DD-RSH-CAM with spin-orbit coupling run on LaSI in Pbca finished: calculated VBM–CBM gap = 3.37 eV
r2SCAN meta-GGA run on Mo4O11 in P21/c, (100) surface finished: WF = 6.10 eV
r2SCAN meta-GGA run on Fe5Co4Ge in C2/m finished: net magnetization = 2.06 μ_B/atom
r2SCAN meta-GGA run on Bi2 Ca1 Mg2 in No. 164 finished: bulk modulus = 39 GPa; vs measured: bulk modulus = 36 GPa (resonant ultrasound spectroscopy)